Computed values

compound; symmetry; system; functional; remark; result; experiment
rhombohedral ordered AlP0.5Sb0.5; R3m; -; r2SCAN meta-GGA; -; theoretical band gap 0.82 eV; -
tetragonal AuNiTi2; P4mm; -; DFT-LDA; -; bulk modulus 186 GPa; -
cubic ordered Sc0.75Al0.25N; Pm-3m; external pressure of 15 GPa; PBE0; -; theoretical band gap 2.00 eV; -
AgGa3; P4/mmm; -; rSCAN; -; "density of states within about 0.2 eV of the Fermi level 0.360 states/eV per atom; mean Fermi velocity 13.48 10⁵ m/s"; -
TaSi3Ge4; R3m; -; r2SCAN meta-GGA; -; "density 5.205 g/cm³; mean distance to the nearest neighbour 2.417 Å; lattice constant a 3.907 Å; lattice constant c 40.23 Å; mean distance from the Ta site to its 4 nearest neighbours 2.542 Å"; -
rhombohedral TiSrO3; R-3; -; LDA+U; -; "mean electronic relative permittivity 4.497; long-wavelength refractive index (mean over directions) 2.120; birefringence (extraordinary less ordinary index) -0.184"; "TiSrO3 (Pm-3m): refractive index 2.2907 (at 1400 nm); TiSrO3 (perovskite, Pm-3m): electronic permittivity 5.2; TiSrO3 (phase not stated): size of the birefringence 0.001 (single crystal, 99% 18O-substituted, ferroelectric, approximate low-temperature maximum, zero field, rotating analyzer)"
zircon-type VYO4; -; biaxially strained by -3% in the (001) plane; r2SCAN meta-GGA; -; static dielectric constant 11.3; unstrained VYO4 (I41/amd): static permittivity 11.03 (polycrystal, microwave TE01δ resonator)
tetragonal TiLaSi; P4/nmm; -; PET-OMAD-S (machine-learned potential); -; lowest optical phonon at the zone centre (negative if imaginary) 58.91 cm⁻¹; -
hexagonal SnTe2; P63/mmc; -; DFT-LDA; -; volume 29.8 Å³/atom; -
L12 Al3Y; -; -; HSE06 hybrid DFT; -; "density of states within about 0.2 eV of the Fermi level 0.246 states/eV per atom; mean Fermi velocity 9.866 10⁵ m/s"; -
monoclinic Ce3Li2NaS6; C2/m; -; HSE06 hybrid DFT; -; formation energy -2.21 eV/atom; -
tetragonal ordered Zr0.75Ti0.25VGe; I4mm; -; r2SCAN+D3(BJ)-ATM; -; formation energy -0.73 eV/atom; -
rock-salt CaO; Fm-3m; -; RPA@r2SCAN; -; formation energy -3.23 eV/atom; formation enthalpy -634.3 kJ/mol, or -3.287 eV/atom (rock-salt, 298 K)
rhombohedral GeHfO3; R3m; -; PET-OMAD-S+D3(BJ) (machine-learned potential); -; "mean lattice thermal conductivity at 300 K 8.008 W/(m K); lattice thermal conductivity across the c axis at 300 K 9.064 W/(m K); lattice thermal conductivity along the c axis at 300 K 5.897 W/(m K); mean lattice thermal conductivity at 300 K with a single isotope of each element 8.098 W/(m K)"; -
rhombohedral Zr3S2Se4; R3; -; SevenNet-l3i5+D3(BJ) (machine-learned potential); without LO-TO splitting; highest zone-center phonon frequency 332 cm-1; -
monoclinic Nb4Hf; C2/m; -; HSEsol; -; density of states within about 0.2 eV of the Fermi level 1.020 states/eV per atom; -
orthorhombic Cu4BaAs2; Cmmm; external pressure of 10 GPa; PET-OMAD-S (machine-learned potential); without LO-TO splitting; highest zone-center phonon frequency 293 cm-1; -
trigonal AlGa5Sb4As2; P3m1; -; HSE06 hybrid DFT; -; theoretical band gap 0.00 eV; -
rhombohedral AlInO3; R3m; -; DFT (PBEsol); -; mean electron effective mass 0.26 m_e; -
hexagonal IrCo2; P-6m2; using the Ru2Ir cell parameters; r2SCAN meta-GGA; -; lowest optical phonon at the zone centre (negative if imaginary) 12.45 cm⁻¹; -
tetragonal Hg3MnSe4; P-42m; -; DFT (PBEsol); -; formation energy -0.22 eV/atom; -
Mn2AlIn3; Fmmm; -; DFT (PBEsol); doubtful: the cell and its end members may not have kept one structure; energy of mixing from MnAl2 and MnIn2 in the P4/mmm structure 44.80 meV/atom; -
monoclinic Sn5SrTe6; C2/m; -; DFT (PBEsol); -; bulk modulus 44 GPa; -
tetragonal Zn4PdCu2; I4/mmm; -; optB86b-vdW; -; density of states within about 0.2 eV of the Fermi level 0.255 states/eV per atom; -